First-principles data

[DFT-PBE] tungsten carbide W6C5 (C2/m), (010) face, thickness t = 9.1 Å: vacuum work function = 4.7 eV
[DFT-PBEsol] PtPdGeSi (100) surface (Pmn2_1), thickness t = 5.4 Å: vacuum work function = 4.6 eV
[DFT-r2SCAN] TaNbN2 (Pmm2), (010) surface, 7.3 Å film: vacuum work function = 4.4 eV
[DFT (LDA)] tantalum niobium carbide TaNbC2 (R-3m), (11-20) face, thickness t = 7.8 Å: vacuum work function = 4.2 eV
[DFT-r2SCAN] strontium lanthanum tantalum arsenide Sr2LaTaAs4 (C2/m), (100) face, thickness t = 21.4 Å: vacuum work function = 1.6 eV
[DFT-r2SCAN] intermetallic Co2CuAl, (001) thin film, ≈8-Å-thick layer, indices in the ordered crystal's lattice basis (remark: doubtful): vacuum work function = 4.7 eV
[DFT-PBE] Nb2WMo3 (Cmm2), (010) surface, 4.5 Å film: vacuum work function = 4.5 eV
[DFT-PBEsol] Th2Al (I4/mcm), (101) surface, 6.7 Å film: vacuum work function = 3.3 eV
[DFT-PBEsol] MnCoNi2 (Pmmm), (110) surface, 4.1 Å film (remark: not the ground state): vacuum work function = 4.9 eV
[RPBE] intermetallic RhCo4 (110) surface (I4/m), thickness t = 7.9 Å: vacuum work function = 3.7 eV
[DFT-r2SCAN] palladium nickel germanide PdNiGe (Pmn2_1), (100) face, thickness t = 7.8 Å: vacuum work function = 4.8 eV
[DFT-PBE] intermetallic NiCu2 (010) surface (Immm), thickness t = 8.8 Å: vacuum work function = 4.8 eV
[DFT (LDA)] niobium selenide NbSe2, atomically thin sheet: vacuum work function = 5.8 eV
[r2SCAN+SOC] In (111) surface (Im-3m), thickness t = 8.8 Å: vacuum work function = 4.0 eV [lab value: In (I4/mmm): work function 4.1 eV]
[DFT-PBEsol] intermetallic RhCo (100) surface (C2/m), thickness t = 8.3 Å: vacuum work function = 5.2 eV
[DFT-PBE] Li2AuP (P63/mmc), (0001) surface, 3.9 Å film: vacuum work function = 1.5 eV
[r2SCAN+D3(BJ)] Nb2CS2 (R-3m), sheet, 3 layers (remark: doubtful): vacuum work function = 5.7 eV
[DFT-PBEsol] titanium tungsten oxide TiWO4 (P-42_1m), (001) face, thickness t = 11.6 Å: vacuum work function = 4.0 eV
[DFT (LDA)] tetragonal LaC2 (I4/mmm), (001) surface, 13.1 Å film: vacuum work function = 4.3 eV
[RPBE+U] hafnium molybdenum iron antimonide HfMoFe2Sb2 (R3m), (11-20) face, thickness t = 8.4 Å (remark: doubtful): vacuum work function = 4.0 eV
[RPBE] α-Cr (110) surface, thickness t = 22.1 Å (remark: doubtful): vacuum work function = 4.4 eV [lab value: Cr (Im-3m): work function 4.5 eV (approximate)]
[PBEsol+D3] gallium arsenide GaAs (R-3m), (0001) face, thickness t = 20.0 Å: vacuum work function = 4.2 eV [lab value: GaAs (zincblende, F-43m): work function 4.7 eV (300 K)]
[DFT-PBE] iron cobalt nickel boride Fe2CoNiB2 (Fmm2), (110) face, thickness t = 7.1 Å: vacuum work function = 4.3 eV
[DFT (LDA)] intermetallic CoNiAl2 (100) surface (P2_1), thickness t = 13.7 Å: vacuum work function = 4.8 eV
[rev-vdW-DF2] BAs (P6_3/mmc), atomically thin sheet, N = 4 layers (remark: doubtful): vacuum work function = 5.2 eV
[DFT-PBEsol] titanium niobium boride TiNbB2 (Amm2), (010) face, thickness t = 8.2 Å: vacuum work function = 3.9 eV
[DFT-PBEsol] Zr2CN (110) surface (P4/mmm), thickness t = 13.8 Å: vacuum work function = 3.1 eV
[DFT-PBE] NaCl-type ScSb (001) surface, thickness t = 8.8 Å: vacuum work function = 4.1 eV
[DFT-PBEsol] intermetallic NiZnAl4 (100) surface (I422), thickness t = 9.1 Å: vacuum work function = 4.2 eV
[DFT-r2SCAN] yttrium cobalt germanide YCo2Ge2 (I4/mmm), (100) face, thickness t = 3.9 Å: vacuum work function = 4.3 eV
[DFT-PBE] simple cubic Ge (001) surface (Pm-3m), thickness t = 16.3 Å: vacuum work function = 4.2 eV [lab value: Ge (diamond, Fd-3m): work function 4.7 eV ((001) face, UPS)]
[MS2] SrVN2 (P21/c), (010) surface, 3.7 Å film: vacuum work function = 1.5 eV